{"compound": "Na2TiF6", "space_group": "P-31m", "method": "GGA-PBEsol", "calculated band gap [eV]": 5.02}
{"compound": "tetragonal Sr₂OTe", "space_group": "P4/nmm", "system": "with the lattice vectors of Ba₂OTe", "method": "GGA-PBEsol", "calculated band gap [eV]": 2.03}
{"compound": "tetragonal SrIr₂As₂", "space_group": "I4/mmm", "method": "r2SCAN meta-GGA", "length of lattice vector a [Å]": 4.052, "cell length c [Å]": 12.28, "ρ [g/cm3]": 10.24, "mean nearest-neighbour distance [Å]": 2.632}
{"compound": "tetragonal Zr₈Co₂FeNi", "space_group": "P422", "method": "PET-OMat-S (machine-learned potential)", "remark": "without LO-TO splitting", "highest Γ-point phonon frequency [cm^-1]": 224}
{"compound": "PbGe3Si", "space_group": "Imm2", "system": "+3% uniaxial strain along [010]", "method": "r2SCAN meta-GGA", "calculated band gap [eV]": 0.00}
{"compound": "trigonal SnPtS₄", "space_group": "P3̄m1", "method": "SevenNet-0+D3(BJ) (machine-learned potential)", "Hill-averaged shear modulus GH [GPa]": 22.03, "modulus of elasticity (Hill average) [GPa]": 58.14, "c11 [GPa]": 115.2, "c12 [GPa]": 49.57, "c13 [GPa]": 29.15, "c33 [GPa]": 64.83}
{"compound": "rhombohedral In₃Ga₂P₃Sb₂", "space_group": "R3m", "system": "+3% uniaxial deformation along [11̄00]", "method": "PET-OMat-S+D3(BJ) (machine-learned potential)", "remark": "without LO-TO splitting", "highest Γ-point phonon frequency [cm^-1]": 345}
{"compound": "hexagonal SrPt₃Ga₂", "space_group": "P6/mmm", "method": "r2SCAN meta-GGA", "lowest zone-centre optic mode frequency (negative when imaginary) [cm^-1]": 51.72}
{"compound": "rutile SnO₂", "system": "-4.5% uniaxial deformation along [110]", "method": "PET-OMAD-S (machine-learned potential)", "E(ε) − E(0) [meV atom⁻¹]": 26.95, "uniaxial stress (tension positive) [GPa]": -16.27}
{"compound": "tetragonal ordered TiCd₀.₇₅Hg₀.₂₅", "space_group": "I4/mmm", "method": "HSE06 hybrid DFT", "enthalpy of formation [eV atom⁻¹]": -0.09}
{"compound": "cubic MnIrCoGe", "space_group": "F4̄3m", "method": "PBEsol+SOC", "magnetization M [μB per atom]": 1.24}
{"compound": "rhombohedral CdAlAsSe", "space_group": "R3m", "method": "GGA-PBEsol", "lowest zone-centre optic mode frequency (negative when imaginary) [cm^-1]": 48.28}
{"compound": "galena (PbS)", "space_group": "Fm3̄m", "method": "DFT-LDA", "volume per atom [Å³/atom]": 24.5, "measured": "volume 25.86 Å³/atom (120 K, diffraction)"}
{"compound": "tetragonal Ca₂AuCu", "space_group": "P4/mmm", "method": "r2SCAN meta-GGA", "enthalpy of formation [eV atom⁻¹]": -0.41}
{"compound": "hexagonal ScPdGe", "space_group": "P6̄2m", "system": "with the lattice vectors of TiPdGe", "method": "r2SCAN meta-GGA", "calculated band gap [eV]": 0.00, "measured": "unstrained ScPdGe (P-62m): band gap 0 eV (a metal, no gap)"}
{"compound": "tetragonal V₂CrMo₂", "space_group": "I4mm", "method": "HISS", "volume per atom [Å³/atom]": 13.4}
{"compound": "cubic ZrCu₂Ga", "space_group": "Fm3̄m", "method": "rMS-RPBEl", "enthalpy of formation [eV atom⁻¹]": -0.36}
{"compound": "trigonal InGa₃Te₃S", "space_group": "P3m1", "system": "biaxially strained by -1% in the (0001) plane", "method": "rVV10", "calculated band gap [eV]": 0.30}
{"compound": "monoclinic PbCdSn₂Se₄", "space_group": "C2/m", "method": "DFT-LDA", "enthalpy of formation [eV atom⁻¹]": -0.42}
{"compound": "hexagonal Fe₃Zn", "space_group": "P6̄m2", "method": "GGA-PBEsol", "lowest zone-centre optic mode frequency (negative when imaginary) [cm^-1]": 103.5}
{"compound": "cubic ScCu₄Cd", "space_group": "F4̄3m", "system": "with the lattice vectors of ScCu₄In", "method": "HSE06 hybrid DFT", "remark": "without LO-TO splitting", "highest Γ-point phonon frequency [cm^-1]": 285}
{"compound": "cubic Mg₃GeN", "space_group": "Pm3̄m", "method": "MS2", "average DOS within approximately ±0.2 eV of the Fermi level [states/eV per atom]": 0.549}
{"compound": "tetragonal Sc₂CoIn", "space_group": "P4/mmm", "system": "(100) in-plane biaxial strain of -1.5%, no out-of-plane cell relaxation", "method": "HISS", "calculated band gap [eV]": 0.00}
{"compound": "hexagonal VCrIr₃Ni₃", "space_group": "P6̄m2", "method": "GGA-PBEsol", "c13 [GPa]": 176.6, "c33 [GPa]": 513.9, "c44 [GPa]": 110.6, "polycrystalline Poisson's ratio ν (Hill average)": 0.295, "vL (polycrystal) [km/s]": 5.718, "polycrystalline transverse sound velocity [km/s]": 3.082}